Calculated properties

KIrS₂ in P3̄m1, No. 164 was studied in r²SCAN, where its static dielectric constant ε0 equals 9.4.
ordered Ag₂ZnSiSe₁.₅S₂.₅ in P1, No. 1 was studied in DFT-LDA, where its calculated minimum vertical band gap equals 1.296 eV.
Ni2HfGe2 in I4/mmm was studied in r²SCAN, where its ρλ figure of merit for c-axis transport equals 7.705 10⁻¹⁶ Ω m².
Within PET-OMAD-S (machine-learned potential), MgInAl in Imma, No. 74 is found to have a bulk modulus K of 48 GPa.
Ag2ScF5 in Immm was studied in r2SCAN+D3(BJ)-ATM, where its ΔHf equals -2.70 eV/atom.
Within HSE, PdAuZn in I4mm, No. 107 (+1.5% biaxial strain in the (001) plane) is found to have a volume of 15.5 Å3/atom.
CN in Pnnm, No. 58 (+0.5% biaxial strain in the (010) plane) was studied in GGA-PBEsol (remark: without LO-TO splitting), where its highest-frequency Γ mode without LO–TO splitting equals 1313 cm⁻¹. When unstrained CN (Pbca) is measured, the highest zone-centre phonon is 2340 cm⁻¹ (20 K, Raman spectroscopy).
GeNi₃Si₂ in P4mm, No. 99 was studied in MACE-MPA-0 (machine-learned potential), where its bulk modulus K equals 133 GPa.
Within SevenNet-l3i5 (machine-learned potential), Ti₂FeIr₂PdAl₂ in P4̄m2, No. 115 (-1% biaxial strain in the (001) plane) (remark: without LO-TO splitting) is found to have a highest-frequency Γ mode without LO–TO splitting of 308 cm⁻¹.
Within MS2, Al₃BN₂P₂ in P4̄m2, No. 115 (at 4 GPa) is found to have a volume of 12.5 Å3/atom.
Within r²SCAN, ordered Si₀.₅Sn₀.₅ in P6̄m2, No. 187 (at 1 GPa) is found to have a lowest zone-centre optic mode frequency (negative when imaginary) of 49.32 cm⁻¹, an isotropic average of the lattice thermal conductivity tensor at 300 K of 62.37 W/m·K, a κL perpendicular to c at 300 K of 68.86 W/m·K, a κL along the c axis at 300 K of 49.37 W/m·K and a mean phonon thermal conductivity κph at 300 K, excluding phonon-isotope scattering of 73.26 W/m·K.
RuPtP in F4̄3m, No. 216 was studied in AM05, where its density of states within about 0.2 eV of the Fermi energy equals 0.346 states/eV per atom and its mean magnitude of the group velocity on the Fermi surface equals 8.417 10⁵ m/s.
Sc₃CoPd₂Ag₃Zn₃ in Imm2, No. 44 was studied in PBEsol+DMFT, where its max. long-lived d moment (PM state) equals 0.751 μ_B, its largest instantaneous d-shell magnetic moment equals 1.542 μ_B and its quasiparticle mass enhancement equals 1.474.
Na₂ScInI₄Br₂ in P1̄, No. 2 was studied in GGA-PBEsol, where its volume equals 36.0 Å3/atom.
infinite-layer BaCuO₂ was studied in BLYP (remark: without LO-TO splitting), where its highest-frequency Γ mode without LO–TO splitting equals 366 cm⁻¹.
ordered Mg₀.₂Zn₀.₈Se₀.₂Te₀.₈ in Imm2, No. 44 was studied in DD-RSH-CAM, where its calculated minimum vertical band gap equals 2.646 eV.
RbCrTeS in Cm, No. 8 was studied in WC (remark: doubtful: it includes the strain energy of another functional's geometry), where its E_mix (ref. RbCrS₂ and RbCrTe₂, both R3m) equals 60.64 meV atom⁻¹.
wurtzite ZnSe in P6₃mc, No. 186 (+3% uniaxial strain along [1-100]) was studied in r²SCAN, where its strain energy per atom equals 5.036 meV atom⁻¹ and its uniaxial normal stress (compression negative) equals 2.392 GPa.
Within PBEsol+D3(BJ), LiO in P4₂/mnm, No. 136 (-3% biaxial strain in the (001) plane) (remark: doubtful: it relaxed to a cell whose proportions differ from the given one's by over 8%) is found to have a strain energy per atom of 2.600 meV atom⁻¹ and a half-trace of the in-plane stress tensor (compression negative) of -1.591 GPa.
SiBr₄ in I4̄3m, No. 217 was studied in HSE06+D3, where its ρ_calc equals 2.615 g/cc, its average nearest-neighbor distance ⟨dNN⟩ equals 2.189 Å, its unit cell dimension a equals 7.615 Å and its average distance from the Br site to its first coordination shell equals 2.189 Å. Experiment gives SiBr4 (phase not stated) a density of 3.292 g/cm³ (194 K, solid).
RuRhZnSn in F4̄3m, No. 216 was studied in MACE-MPA-0 (machine-learned potential), where its Hill-averaged shear modulus GH equals 74.78 GPa, its Hill-averaged Young's modulus equals 196.1 GPa, its C11 equals 246.1 GPa, its C12 equals 136.3 GPa, its C44 equals 91.94 GPa and its Poisson's ratio (Voigt–Reuss–Hill average) equals 0.311.
V₄NiPd in Cmmm, No. 65 (+1.5% biaxial strain in the (001) plane) was studied in r²SCAN, where its lowest zone-centre optic mode frequency (negative when imaginary) equals 84.16 cm⁻¹.
CsErTe₂ in R3̄m, No. 166 was studied in MACE-MPA-0 (machine-learned potential) (remark: not the ground state), where its C44 equals 14.52 GPa, its Poisson's ratio (Voigt–Reuss–Hill average) equals 0.252, its longitudinal sound velocity vl (polycrystalline) equals 2.812 km s⁻¹, its isotropic aggregate VS equals 1.620 km s⁻¹ and its Debye temperature ΘD from the average sound velocity equals 156.9 K.
Within r²SCAN, TiCo₂Al₂ in I4/mmm, No. 139 (at 6 GPa) is found to have a net magnetization of 0.66 μB/atom.
Sc₂RuCu₂ in I4/mmm, No. 139 was studied in PET-OMat-S (machine-learned potential), where its bulk modulus K equals 111 GPa.
chalcopyrite AgGaSe₂ was studied in HSE, where its calculated energy gap equals 1.42 eV. As measured, AgGaSe2 (I-42d) has a band gap of 1.83 eV (chalcopyrite, 300 K).
Within PBEsol+SOC, MoGeSi in Fdd2 is found to have a calculated energy gap of 0.00 eV.
CaYPd6Au4 in Immm was studied in r2SCAN+SOC, where its volume equals 18.7 Å3/atom.
ordered Sn₀.₆Ge₀.₄ in Imm2, No. 44 was studied in r2SCAN+SOC, where its volume equals 30.1 Å3/atom.
ordered In₀.₇₅Ga₀.₂₅Te₀.₅Se₀.₅ in R3m, No. 160 (+1.5% shear strain between [1-100] and [11-20]) was studied in PET-MAD-S 1.6+D3(BJ) (machine-learned potential) (remark: without LO-TO splitting), where its highest-frequency Γ mode without LO–TO splitting equals 248 cm⁻¹.
Within GGA-PBEsol, ordered Cs₀.₅Rb₀.₅VN₂ in F4̄3m, No. 216 (-1% uniaxial strain along [110]) is found to have a strain energy per atom of 0.630 meV atom⁻¹ and a uniaxial normal stress (compression negative) of -1.142 GPa.
Within HSE, TaSiC2 in R3m is found to have a calculated energy gap of 0.00 eV.